Computed values

## β-tridymite SiO2, [1-100] axis strained uniaxially by -3%
MACE-MPA-0 (machine-learned potential) results
atomic volume: 17.1 A^3/atom
experiment: unstrained SiO2 (P63/mmc): volume 15.23 Å³/atom (diffraction)

## ScCu2InO4 (scandium copper indium oxide) (space group C2/m), [001] axis strained uniaxially by +1%
PBEsol results
atomic volume: 13.3 A^3/atom

## TiSnS2Se2 (space group Cm)
PET-OMat-S (machine-learned potential) results
atomic volume: 24.1 A^3/atom

## Co-Ni-Cu compound Co4Ni3Cu (space group Pmmm), [010] axis strained uniaxially by -1.5%
PET-OMat-S (machine-learned potential) results
atomic volume: 10.9 A^3/atom

## BaCu2O2 (space group I41/amd), -3% biaxial strain in the (100) plane
r2SCAN results
atomic volume: 16.0 A^3/atom
experiment: unstrained BaCu2O2 (I41/amd): volume 16.48 Å³/atom (diffraction)

## Tb2Mn11Fe6 (space group R-3m)
PBE results
atomic volume: 12.7 A^3/atom

## SrBiNO2 (space group I4/mcm)
PBE results
atomic volume: 15.6 A^3/atom

## ordered PtGe0.125Si0.875 (space group Pm)
PET-OMat-S (machine-learned potential) results
atomic volume: 15.5 A^3/atom